First-principles data

WOCl4 in I4, +1% biaxial (001) strain at constant perpendicular cell length; HSE; computed lowest direct band-gap energy E_dir 2.669 eV
Sc2InAl2N5 in R-3m, -1.2% biaxial strain in the (0001) plane; HSE; computed lowest direct band-gap energy E_dir 2.765 eV
AlGa2InAs4 in R3m; HSE; computed lowest direct band-gap energy E_dir 0.880 eV
K3BrI2 in P-3m1; BLYP; computed lowest direct band-gap energy E_dir 3.749 eV
BaO in P63mc; HSE; computed lowest direct band-gap energy E_dir 3.846 eV [experimental value: BaO (NaCl type, Fm-3m): smallest direct gap 3.98 eV (single crystal, 2 K, direct gap at X point)]
B5N3PAs in Imm2, at 8 GPa; evGW0@r2SCAN; computed lowest direct band-gap energy E_dir 1.269 eV
TaNaF6 in P4_2/mcm; evGW0@PBEsol; computed lowest direct band-gap energy E_dir 11.36 eV
hexagonal LiIO3; GGA-PBEsol; computed lowest direct band-gap energy E_dir 3.571 eV
LiScBaSSe2 in Cmcm, +2% biaxial (100) strain at constant perpendicular cell length; evGW0@r2SCAN; computed lowest direct band-gap energy E_dir 3.236 eV
TeO3 in R-3c, biaxial ε∥ = -1%, (0001) plane; SOGGA11-X; computed lowest direct band-gap energy E_dir 5.231 eV; ΔE vs. the undeformed cell 1.530 meV atom⁻¹; mean in-plane normal stress in the tension-positive convention -1.702 GPa
TiSiO4 in I4_1/a, same cell size and shape as ZrSiO4; HSE; computed lowest direct band-gap energy E_dir 3.881 eV
ordered MgS0.2Te0.8 in I-4; PBEsol+D3(BJ); computed lowest direct band-gap energy E_dir 2.483 eV
cubic ZnS, ε_[001] = -1%, uniaxial; vdW-DF3-opt1; computed lowest direct band-gap energy E_dir 1.983 eV [experimental value: unstrained ZnS (zincblende, F-43m): band gap 3.68 eV (300 K)]
CaRbCsBr4 in I4mm, same cell size and shape as CsRbCaCl4; HSE; computed lowest direct band-gap energy E_dir 5.900 eV
hexagonal La2O3 in P-3m1; r²SCAN; computed lowest direct band-gap energy E_dir 4.363 eV [experimental value: La2O3 (C-form, Ia-3): optical gap 5.6 eV (film, onset of strong absorption, UV absorption edge)]
ZnNiNa2O4 in P2/m, ε_[100] = -2.4%, uniaxial; HISS (remark: doubtful); computed lowest direct band-gap energy E_dir 2.098 eV
CsLiPtF6 in P312; PBEsol+U; computed lowest direct band-gap energy E_dir 2.703 eV
Be3CdS3Se in Pmm2, ε_[100] = +3%, uniaxial; GGA-PBEsol; computed lowest direct band-gap energy E_dir 2.413 eV
YTeF in P4/nmm; HSE; computed lowest direct band-gap energy E_dir 1.184 eV
CuAlCOCl4 in P-1, -0.5% uniaxial strain along [100]; ωB97X (remark: doubtful: the cell may not be fully relaxed); computed lowest direct band-gap energy E_dir 10.83 eV
HgMg4S2Se3 in R3m, under +2.4% shear between [11-20] and [0001]; r²SCAN; computed lowest direct band-gap energy E_dir 1.255 eV
Zn2AgCuRb2Se4 in C2/m, ε_[100] = -1.6%, uniaxial; DD-r2SCANH; computed lowest direct band-gap energy E_dir 3.396 eV
TiRb2F6 in Fm-3m; B3PW91; computed lowest direct band-gap energy E_dir 7.507 eV; optical transition energy (median) 15.49 eV
SnBe2SiAs4 in I-4, biaxial ε∥ = -0.8%, (110) plane; evGW0@r2SCAN; computed lowest direct band-gap energy E_dir 1.562 eV
ordered AlP0.625Sb0.375 in Pm, biaxial ε∥ = +0.75%, (010) plane; HSE; computed lowest direct band-gap energy E_dir 1.099 eV; ΔE vs. the undeformed cell 1.265 meV atom⁻¹; mean in-plane normal stress in the tension-positive convention 1.148 GPa
YRbO2 in R-3m; r²SCAN; computed lowest direct band-gap energy E_dir 4.316 eV
ZrS3 in P21/m, +3% uniaxial strain along [010]; DFT-LDA; computed lowest direct band-gap energy E_dir 1.180 eV [experimental value: unstrained ZrS3 (ZrSe3 type, P21/m): smallest direct gap 2.57 eV (single crystal, E perpendicular to b, optical absorption)]
In2CdSiO6 in R3, biaxial ε∥ = +0.75%, (0001) plane; HSE; computed lowest direct band-gap energy E_dir 3.187 eV
m-HfO2; HSE; computed lowest direct band-gap energy E_dir 5.696 eV [experimental value: smallest direct gap 5.61 eV (monoclinic, powder, 300 K, diffuse reflectance)]
NaCu3Se2 in P-3m1; evGW@r2SCAN; computed lowest direct band-gap energy E_dir 1.663 eV
NaMg2AlS4 in I-42m; DSH; computed lowest direct band-gap energy E_dir 5.546 eV
La5NaS8 in I-4; vdW-DF-cx; computed lowest direct band-gap energy E_dir 1.970 eV